{"compound": "TaWSe4", "space_group": "P-6m2", "system": "(0001) in-plane biaxial strain of +1.5%", "method": "LDA", "DOS within ~0.2 eV of E_F [states/eV per atom]": 0.439}
{"compound": "P4S3Se3", "space_group": "Cm", "system": "(001) in-plane biaxial strain of +2.4%", "method": "r²SCAN", "computed VBM–CBM gap [eV]": 0.0}
{"compound": "InGa2PAs2", "space_group": "P3m1", "method": "PET-OMat-S (machine-learned potential)", "shear modulus (VRH average) [GPa]": 32.88, "Hill Young's modulus E_H [GPa]": 82.84, "elastic constant C11 [GPa]": 103.5, "elastic constant C12 [GPa]": 33.92, "elastic constant C13 [GPa]": 30.09, "elastic constant C33 [GPa]": 122.5}
{"compound": "Pt2Si", "space_group": "I4/mmm", "method": "r²SCAN", "DOS within ~0.2 eV of E_F [states/eV per atom]": 0.234, "Fermi-surface average of v_F [10⁵ m/s]": 11.17}
{"compound": "zinc-blende ZnS", "space_group": "F-43m", "method": "PET-OMAD-S (machine-learned potential)", "V/N [A^3/atom]": 19, "observed": "volume 19.84 Å³/atom (diffraction)"}
{"compound": "Ti4TeSe3", "space_group": "P-6m2", "system": "on the lattice of Ti4TeS3", "method": "PBE+U", "DOS within ~0.2 eV of E_F [states/eV per atom]": 0.509}
{"compound": "3C-SiC", "space_group": "F-43m", "system": "(001) in-plane biaxial strain of +3%", "method": "GW (G0W0 from PBEsol)", "computed minimum direct band gap [eV]": 5.430, "observed": "unstrained SiC (3C, F-43m): smallest direct gap 5.8 eV (X5v-X1c critical point transition, assigned with band calculation, reflectivity)"}
{"compound": "HfSiC2", "space_group": "P63mc", "system": "(0001) in-plane biaxial strain of +0.8%", "method": "mBJ", "remark": "doubtful: the k-points may have missed a band edge, or a crossing of bands", "conduction-band effective mass [m_e]": 0.71}
{"compound": "Ni3Cu3Sn2", "space_group": "Pmm2", "system": "(001) in-plane biaxial strain of -1%", "method": "PBE", "maximum distance from Cu to its first-shell neighbors [angstrom]": 2.945}
{"compound": "Ge", "space_group": "R-3", "system": "P = 8 GPa", "method": "PBEsol", "crystallographic density D_x [g/cm3]": 6.502, "mean distance to the closest neighbouring atom [angstrom]": 2.404, "minimum Ge–neighbor distance d_min [angstrom]": 2.404, "observed": "Ge (diamond, Fd-3m) at ambient pressure: density 5.35 g/cm³ (293 K)"}
{"compound": "Ge2SSe", "space_group": "P21/m", "method": "GLLB-SC", "computed VBM–CBM gap [eV]": 1.7, "observed": "Ge2SSe (alloy, Pnma): band gap 1.28 eV (optical absorption)"}
{"compound": "AgLiCl2", "space_group": "R-3m", "system": "+1% uniaxial strain along [0001], other dimensions held", "method": "PBEsol", "strain energy [meV per atom]": 0.079, "σ (uniaxial, tension positive) [GPa]": 0.635}